Simulation summary

Within DFT (PBE), SnTiSr2O6 in Fm-3m is found to have a volume per atom of 13.1 Å³ per atom.

Within DFT (PBEsol), ScCrH2 in Pmmm (-1% uniaxial strain along [001]) is found to have an electronic density of states near the Fermi level (within about 0.2 eV) of 0.415 states/eV per atom, a mean Fermi speed of 3.282 10⁵ m/s, a near-EF spin polarization of -15.14 %, a largest single-site spin moment (m_max) of 1.700 μ_B, an energy difference ΔE with respect to the unstrained lattice of 0.267 meV per atom and a σ (uniaxial, tension positive) of -1.106 GPa.

Within DFT (PBEsol), MoW4N5 in P-6m2 (+2% biaxial strain in the (0001) plane, other dimensions held) is found to have an electronic density of states near the Fermi level (within about 0.2 eV) of 0.557 states/eV per atom, an energy difference ΔE with respect to the unstrained lattice of 20.26 meV per atom and an average in-plane normal stress (+ tensile, − compressive) of 15.85 GPa.

In experiments on unstrained FeNi (P4/mmm), the volume is 11.49 Å³/atom (diffraction). L10 FeNi in P4/mmm (-1.5% biaxial strain in the (001) plane) was studied in r2SCAN meta-GGA, where its volume per atom equals 11.0 Å³ per atom.

Within r2SCAN+rVV10, InAg3 in Pm-3m (on the lattice of Mg3In) is found to have a calculated bandgap of 0.00 eV.

ZrHfO4 in P21/c was studied in LDA (VWN), where its calculated bandgap equals 3.64 eV.

Within DFT (PBE), Sn3MgO4 in Cm is found to have a softest optical mode frequency at q = 0 (negative if unstable) of 58.68 1/cm.

In2HgSe4 in I-4 (-1.5% biaxial strain in the (001) plane) was studied in DFT (PBE), where its direction-averaged hole mass mh (harmonic mean) equals 0.196 m_0, its energy difference ΔE with respect to the unstrained lattice equals 1.434 meV per atom and its average in-plane normal stress (+ tensile, − compressive) equals -0.501 GPa.

Within r2SCAN meta-GGA, In5P3As2 in Imm2 is found to have a volume per atom of 26.8 Å³ per atom.

AlInO3 in R3c (+1% biaxial strain in the (0001) plane) was studied in HSE06@PBE, where its calculated minimum vertical band gap equals 3.687 eV.

Within PBE+U, Fe3NaCs2F12 in C2/m is found to have a heat of formation of -2.86 eV atom⁻¹.

AlPtMo6 in Pm-3 (+1.6% biaxial strain in the (110) plane) was studied in DFT (PBEsol), where its volume per atom equals 15.4 Å³ per atom.